Simulation summary

According to PBEsol, zincblende BP (space group F-43m) (4 GPa) has a cell parameter a of 4.487 Å, a ρ_calc of 3.072 g/cm^3, a mean nearest-neighbour distance of 1.943 Å, a shortest P–neighbor distance in the first coordination shell of 1.943 Å, a first-shell P bond distance (max.) of 1.943 Å and a (V − V_0)/V_0 of -2.240 %. When BP (F-43m) at ambient pressure is measured, a = 4.538 Å. When BP (cubic, F-43m) at ambient pressure is measured, the density is 2.97 g/cm³ (theoretical density).
According to PBEsol, Heusler Pd2SnY has a cell parameter a of 6.694 Å, a ρ_calc of 9.312 g/cm^3 and a mean nearest-neighbour distance of 2.898 Å. Measurements on it find a = 6.716 Å (polycrystal, powder X-ray diffraction).
At the PBEsol level, CuAu-I ordered As2GaIn (space group P-4m2) shows a cell parameter a of 4.148 Å, a c-axis lattice parameter of 5.904 Å, a ρ_calc of 5.465 g/cm^3 and a mean nearest-neighbour distance of 2.514 Å.
According to PBEsol, famatinite-type Ga3InP4 (space group I-42m) has a cell parameter a of 5.547 Å, a c-axis lattice parameter of 11.07 Å, a ρ_calc of 4.365 g/cm^3 and a mean nearest-neighbour distance of 2.377 Å.
According to PBEsol, wurtzite AlN (uniaxial strain ∥ [1-100]: +2.4%) has a cell parameter a of 3.166 Å, a c-axis lattice parameter of 4.961 Å, a ρ_calc of 3.210 g/cm^3, a mean nearest-neighbour distance of 1.899 Å, a shortest Al–neighbor distance in the first coordination shell of 1.899 Å and a first-shell Al bond distance (max.) of 1.910 Å. Experimentally, unstrained AlN (hexagonal, P63mc) has a = 3.11, c = 4.979 Å and a density of 3.26 g/cm³ (theoretical).
At the PBEsol level, Mg3O4Zn (space group I4/mmm) ((001) plane strained biaxially by +2.4%) shows a cell parameter a of 4.327 Å, a c-axis lattice parameter of 8.318 Å, a ρ_calc of 4.313 g/cm^3, a mean nearest-neighbour distance of 2.074 Å, a shortest O–neighbor distance in the first coordination shell of 2.058 Å and a first-shell O bond distance (max.) of 2.164 Å.
According to PBEsol, zincblende AlAs has a cell parameter a of 5.679 Å, a ρ_calc of 3.695 g/cm^3, a mean nearest-neighbour distance of 2.459 Å, a shortest As–neighbor distance in the first coordination shell of 2.459 Å and a first-shell As bond distance (max.) of 2.459 Å. Measurements on it find a = 5.66 Å (cubic, single crystal, 300 K) and a density of 3.79 g/cm³ (298 K).
At the PBEsol level, InAl2PAs2 (space group I-4m2) (+1.5% biaxial strain in the (001) plane) shows a cell parameter a of 4.122 Å, a c-axis lattice parameter of 16.91 Å, a ρ_calc of 4.041 g/cm^3, a mean nearest-neighbour distance of 2.468 Å, a shortest Al–neighbor distance in the first coordination shell of 2.423 Å and a first-shell Al bond distance (max.) of 2.466 Å.
According to PBEsol, AlBPSb (space group P3m1) (at 12 GPa) has a cell parameter a of 3.614 Å, a c-axis lattice parameter of 6.151 Å, a ρ_calc of 4.546 g/cm^3, a mean nearest-neighbour distance of 2.088 Å, a shortest P–neighbor distance in the first coordination shell of 1.931 Å and a first-shell P bond distance (max.) of 1.931 Å.
At the PBEsol level, CHfMoN (space group P3m1) shows a cell parameter a of 2.970 Å, a c-axis lattice parameter of 5.734 Å, a ρ_calc of 11.39 g/cm^3 and a mean nearest-neighbour distance of 2.199 Å.
At the PBEsol level, fluorite-type Cl2Sr shows a cell parameter a of 6.914 Å, a ρ_calc of 3.185 g/cm^3, a mean nearest-neighbour distance of 2.994 Å, a shortest Cl–neighbor distance in the first coordination shell of 2.994 Å and a first-shell Cl bond distance (max.) of 2.994 Å. Experiment gives Cl2Sr (Fm-3m) a = 6.98 Å (C1 (fluorite or antifluorite type)) and a density of 3.05 g/cm³ (288 to 298 K).
According to PBEsol, GaInTe2 (space group P4/mmm) has a cell parameter a of 4.251 Å, a c-axis lattice parameter of 5.987 Å, a ρ_calc of 6.751 g/cm^3 and a mean nearest-neighbour distance of 2.993 Å.